Computed values

crystal & symmetry & system & functional & remark & result & observed \\
\hline
InNi2PdSb & P3m1 & at 5 GPa & r²SCAN+rVV10 & - & density of states N(E) averaged over approximately E_F ± 0.2 eV 0.483 states/eV per atom & - \\
ordered Mg0.5Hg0.5Te & P-4m2 & - & r2SCAN & - & volume per atom 35 A^3/atom & - \\
KO3Ta & Pm-3m & -0.75% biaxial strain in the (110) plane & r2SCAN & - & volume per atom 13 A^3/atom & unstrained KO3Ta (Pm-3m): volume 12.69 Å³/atom (298 K, diffraction) \\
IrMnNbNi & Pmmm & - & MACE-MPA-0 (machine-learned potential) & - & wavenumber of the lowest-lying optical phonon at the Brillouin zone centre (negative if imaginary) 129.1 cm^-1 & - \\
CdN6 & C2 & - & HSE06 & doubtful: two programs disagree under PBEsol & b-axis lattice constant 5.813 Å & - \\
Cu3AgCl4 & I-42m & +1.6% biaxial strain in the (001) plane, other dimensions held & HSEsol & - & wavenumber of the lowest-lying optical phonon at the Brillouin zone centre (negative if imaginary) 38.13 cm^-1 & - \\
Ag4Sb2Sr & R-3m & - & SCAN+rVV10 & - & calculated band gap E_g 0.0 eV & - \\
Co2MoSi3 & P-4m2 & - & PBEsol & - & B_0 209 GPa & - \\
LT-GePtTi & - & -1% uniaxial strain along [001] & WC & - & strain energy E_s 0.600 meV per atom; uniaxial stress σ (positive in tension) -1.104 GPa & - \\
Cs2ScAlTe4 & C2 & - & LDA & - & ΔE_f -1.0 eV/atom & - \\
Cu3Au-type Ir3Ta & - & at 6 GPa & r2SCAN & - & wavenumber of the lowest-lying optical phonon at the Brillouin zone centre (negative if imaginary) 132.9 cm^-1 & - \\
MoRu2RhAl2 & P4mm & - & SOGGA & - & density of states N(E) averaged over approximately E_F ± 0.2 eV 0.559 states/eV per atom & - \\
NbRhGe & F-43m & - & MACE-MPA-0 (machine-learned potential) & without LO-TO splitting & highest Γ-point phonon frequency 215 cm^-1 & - \\
KLiCu2Br4 & I222 & +0.5% uniaxial strain along [010] & r2SCAN & without LO-TO splitting & highest Γ-point phonon frequency 302 cm^-1 & - \\
Ta & Im-3m & - & r2SCAN & - & density of states N(E) averaged over approximately E_F ± 0.2 eV 1.274 states/eV per atom; average v_F 6.148 10⁵ m/s; intraband plasma frequency ω_p (isotropic average) 8.863 eV; bulk resistivity × MFP, directional mean 4.341 10⁻¹⁶ Ω m² & plasma energy 7.2 eV (295 K, Drude fit) \\
CuInMn2S4 & I-42m & on the lattice of CuMn2InSe4 & MACE-MPA-0+D3(BJ) (machine-learned potential) & - & wavenumber of the lowest-lying optical phonon at the Brillouin zone centre (negative if imaginary) 67.42 cm^-1 & - \\
SrGa5 & P6/mmm & - & WC & - & density of states N(E) averaged over approximately E_F ± 0.2 eV 0.415 states/eV per atom & - \\
InKSe4TaTl & I222 & - & PBEsol & - & Voigt–Reuss–Hill shear modulus 6.43 GPa; aggregate Young's modulus Y (VRH) 17.51 GPa; Γ-point frequency of the computational cell's topmost phonon branch 274.0 cm^-1; formation energy referenced to the I-42m phases of KTl2TaSe4 and KIn2TaSe4 -1.351 meV per atom; Poisson's ratio (Hill) 0.362; longitudinal sound speed in the polycrystalline material 2.234 km/s & - \\
ErFe2Si2 & I4/mmm & -2% biaxial strain in the (001) plane & rev-vdW-DF2+U & doubtful & density of states N(E) averaged over approximately E_F ± 0.2 eV 0.972 states/eV per atom & - \\
CaINSr & P-3m1 & - & PBEsol & - & Voigt–Reuss–Hill shear modulus 31.16 GPa; aggregate Young's modulus Y (VRH) 77.69 GPa; c11 100.1 GPa; c12 34.63 GPa; c13 24.69 GPa & - \\
Bi2O2Te & I4/mmm & -0.8% biaxial strain in the (001) plane & MACE-MPA-0 (machine-learned potential) & - & wavenumber of the lowest-lying optical phonon at the Brillouin zone centre (negative if imaginary) 40.88 cm^-1 & - \\
B2NiY & Amm2 & +0.75% uniaxial strain along [100] & HSE06 & without LO-TO splitting & highest Γ-point phonon frequency 1035 cm^-1 & - \\
HgLu & Pm-3m & on the lattice of LiHg & LDA & - & density of states N(E) averaged over approximately E_F ± 0.2 eV 0.925 states/eV per atom; average v_F 4.420 10⁵ m/s & - \\
C2SSiZr4 & P-6m2 & - & rSCAN & - & ΔE_f -1.2 eV/atom & - \\